Q: What does r2SCAN give for ZrCrN (space group P4/nmm, No. 129) (remark: doubtful)?
A: The lowest zone-center optical phonon frequency (negative if imaginary) is 109.3 cm⁻¹.

Task: estimate the PBEsol result for 4H-metallic silver (-2.4% strain applied along the [11-20] axis).
Answer: lowest zone-center optical phonon frequency (negative if imaginary) 48.93 cm⁻¹

Q: What does PBEsol give for Co2ZnSn (space group Fm-3m, No. 225) ((110) in-plane biaxial strain of +0.8%)?
A: The lowest zone-center optical phonon frequency (negative if imaginary) is 173.8 cm⁻¹.

Q: What does r2SCAN give for AgMg2GaO4 (space group I-42m) (+3.38% shear strain between [001] and [100])?
A: The lowest zone-center optical phonon frequency (negative if imaginary) is 88.85 cm⁻¹.

Task: estimate the r2SCAN result for YHf2N3 (space group I4/mmm, No. 139).
Answer: lowest zone-center optical phonon frequency (negative if imaginary) 129.3 cm⁻¹

Q: What does LDA give for Br3F (space group Cmc21) (at 2 GPa)?
A: The lowest zone-center optical phonon frequency (negative if imaginary) is 11.11 cm⁻¹.

Task: estimate the HSE06 result for Cd2Zn4S3Se3 (space group P3m1) (+0.5% biaxial strain in the (10-10) plane).
Answer: lowest zone-center optical phonon frequency (negative if imaginary) 29.12 cm⁻¹

Task: estimate the SOGGA result for InAlTe3 (space group P21/m, No. 11).
Answer: lowest zone-center optical phonon frequency (negative if imaginary) 19.91 cm⁻¹

Q: What does SevenNet-l3i5+D3(BJ) (machine-learned potential) give for Zn2HfTiO6 (space group R3, No. 146)?
A: The lowest zone-center optical phonon frequency (negative if imaginary) is 92.19 cm⁻¹.

Q: What does PBEsol give for SrPtAl2Si (space group I4mm, No. 107)?
A: The lowest zone-center optical phonon frequency (negative if imaginary) is 115.3 cm⁻¹, the e-ph resistivity at 300 K (I ∥ ab) is 15.32 uOhm cm, the phonon-limited resistivity along the c axis at 300 K is 22.28 uOhm cm, the e-ph coupling constant is 0.360 and the electronic MFP λ_e (T = 300 K) is 9.027 nm.

Q: What does PBEsol give for Nb5In (space group P4/mmm, No. 123) ((001) in-plane biaxial strain of +3.6%)?
A: The lowest zone-center optical phonon frequency (negative if imaginary) is 90.06 cm⁻¹.

Q: What does r2SCAN give for wurtzite gallium monoarsenide?
A: The lowest zone-center optical phonon frequency (negative if imaginary) is 60.83 cm⁻¹, the lattice thermal conductivity (κ_xx + κ_yy + κ_zz)/3 at 300 K is 38.67 W/mK, the lattice thermal conductivity κ_⊥ (normal to c) at 300 K is 39.12 W/mK, the κ_L along the c axis at 300 K is 37.77 W/mK and the mean κ_lat of the monoisotopic crystal at T = 300 K is 39.58 W/mK.
Experimentally, GaAs (F-43m) has a thermal conductivity of 0.46 W/(cm K) (300 K) and a thermal conductivity of 45 W/(m K) (300 K). Experimentally, GaAs (zincblende, F-43m) has a thermal conductivity of 44 W/(m K) (298 K).